{"formula": "Au7 Pd1", "sg": "Fm-3m, #225", "xc": "EAM (force field)", "energy of mixing from Au and Pd in the Fm-3m structure [meV/atom]": -13.70, "Poisson's ratio (Hill average)": 0.416, "longitudinal speed of sound in a polycrystal [km/s]": 3.382, "transverse speed of sound in a polycrystal [km/s]": 1.285, "elastic Debye temperature [K]": 169.8}
{"formula": "monoclinic Cu2GeS3 (010) surface", "case": "17.0 Å film", "lab value": "bulk Cu2GeS3 (Cc): band gap = 1.59 eV (exciton photoluminescence)", "xc": "B3LYP", "calculated band gap [eV]": 1.54}
{"formula": "Se4 Sn1 Zr1", "sg": "C2/m, #12", "xc": "PBE+D3(BJ)", "remark": "without LO-TO splitting", "top optical phonon [cm-1]": 244}
{"formula": "Mg1 O2 Zn1", "sg": "R-3m, #166", "case": "point defect Mg_Zn^{×}, 28-atom cell, from the pure elements", "xc": "SCAN", "remark": "doubtful: it includes the strain energy of another functional's geometry", "defect formation energy [eV]": -3.05}
{"formula": "Al1 Nb1 O4", "sg": "Pbcn, #60", "xc": "DFT (r2SCAN)", "energy of formation [eV/atom]": -3.08}
{"formula": "As1 Ga3 P1 Sb1 (010) surface", "sg": "Imm2, #44", "case": "8.1 Å film", "xc": "DFT (PBEsol)", "surface energy [J/m2]": 0.63}
{"formula": "chalcopyrite CuInS2 (110) surface", "sg": "I-42d, #122", "case": "5.9 Å film", "lab value": "CuInS2 (I-42d): ionisation energy = 5.05 eV", "xc": "revPBE", "ionization energy [eV]": 5.22}
{"formula": "h-MgO (11-20) surface", "case": "5.3 Å film", "lab value": "MgO (Fm-3m): mean surface energy = 1 J/m² (298 K, in vacuum)", "xc": "PET-OMAD-S (machine-learned potential)", "surface energy [J/m2]": 1.28}
{"formula": "La3 Sc1", "sg": "Imm2, #44", "xc": "PET-OMat-S (machine-learned potential)", "energy of formation [eV/atom]": 0.07}
{"formula": "LaIrGe3", "sg": "I4mm", "case": "Si substituting for Ge (4-fold site), 6.67% Si", "xc": "MS2", "density of states within about 0.4 eV of the Fermi level [states/eV per atom]": 0.303}
{"formula": "NiSi", "sg": "Pmmn", "case": "(110) surface, 4.4 Å film", "lab value": "NiSi (Pnma): work function = 4.84 eV (approximate value)", "xc": "DFT (r2SCAN)", "work function [eV]": 5.02}
{"formula": "S4 Sn1 Zr1", "sg": "P2/m, #10", "case": "2D slab, 1 layer", "xc": "DFT (LDA)", "remark": "doubtful: the gap is so narrow that the bands may be crossed or inverted", "calculated smallest direct gap [eV]": 0.639}
{"formula": "rhombohedral graphite (C)", "sg": "R-3m", "case": "sheet, 3 layers", "lab value": "C (graphene, P63/mmc): work function = 4.6 eV (monolayer)", "xc": "DFT (r2SCAN)", "remark": "doubtful", "work function [eV]": 4.35}
{"formula": "Ge3 Si2 Sn1", "sg": "Cmc21, #36", "xc": "PET-MAD-S 1.6 (machine-learned potential)", "shear modulus (Hill average) [GPa]": 43.58, "Young's modulus (Hill average) [GPa]": 107.7, "highest zone-centre vibration of the computed cell [cm⁻¹]": 398.8, "energy of mixing from SiGe and SnGe in the P63mc structure [meV/atom]": 16.00, "Poisson's ratio (Hill average)": 0.235, "Vickers hardness (empirical estimate) [GPa]": 6.581}
{"formula": "Hf7 N8 Zr1", "sg": "P-6m2, #187", "case": "point defect C_N (site 4 of 4), 4.17% C", "xc": "DFT (PBEsol)", "density of states within about 0.4 eV of the Fermi level [states/eV per atom]": 0.241}
{"formula": "Ba2 La1 O6 Sb1", "sg": "R-3, #148", "case": "point defect F_O, 1 in 24", "xc": "DFT (PBE)", "calculated widest gap near the Fermi level [eV]": 2.186, "calculated gap between filled and empty levels [eV]": 0.000}